DFT results

* MnFe2Si in Fm-3m: DFT-PBEsol magnetic moment 0.75 μB/atom [measured: saturation moment per atom = 0.625 μB (isothermal magnetization at 100 K)]
* Pd4Ag5Sn3 in P3m1: DFT-PBE density of states within about 0.4 eV of the Fermi level 0.350 states/eV per atom